PbSiCSn (Cm, No. 8) was studied in PBEsol, where its enthalpy of formation equals 0.43 eV per atom. Within rigid-ion Morse (force field), cubic perovskite TiSrO3 ((001) biaxial strain, ε = +0.5%) is found to have an average volume per atom of 12.1 Å3/atom. As measured, unstrained TiSrO3 (Pm-3m) has a volume of 11.91 Å³/atom (diffraction). Within PET-MAD-S 1.6 (machine-learned potential), SnGe3Te4 (C2/m) is found to have a G_Hill of 29.92 GPa and a modulus of elasticity (Hill average) of 72.60 GPa. Experimentally, SnGe3Te4 (alloy, R3m) has a shear modulus of 16.5 GPa (resonant ultrasound spectroscopy at room temperature) and a Young's modulus of 42.9 GPa (resonant ultrasound spectroscopy at room temperature). VReIrPt (Pmm2) was studied in PBE, where its d_max from Pt to its first coordination shell equals 2.789 angstrom. Within PBE, ZrHf2GeO8 (Pmm2, No. 25) is found to have an enthalpy of formation of -2.82 eV per atom. ZrLi8O6 (R-3, No. 148) was studied in HSE06@PBE, where its computed lowest direct bandgap equals 7.234 eV. VPtS4 (P2/m) was studied in rev-vdW-DF2, where its density of electronic states g(E) within roughly 0.2 eV on either side of the Fermi level equals 0.415 states/eV per atom, its spin polarization around the Fermi energy equals 80.24 % and its largest local magnetic moment (spin contribution) equals 1.102 μB. Within GFN1-xTB (tight binding), Mo4Se4TeS3 (Cm) is found to have a computed lowest direct bandgap of 1.154 eV. Co2WTi (P4/mmm, No. 123) was studied in MACE-MPA-0 (machine-learned potential), where its average volume per atom equals 13.0 Å3/atom. CdGeNP (P3m1, No. 156) was studied in PET-MAD-S 1.6 (machine-learned potential), where its average volume per atom equals 18.2 Å3/atom. ordered CuCl0.2Br0.8 (I4/mmm, No. 139) was studied in r2SCAN, where its computed lowest direct bandgap equals 1.529 eV. FeIr3 (Pm-3m) was studied in WC (remark: not the ground state), where its density of electronic states g(E) within roughly 0.2 eV on either side of the Fermi level equals 1.397 states/eV per atom, its spin polarization around the Fermi energy equals 30.27 % and its largest local magnetic moment (spin contribution) equals 2.614 μB.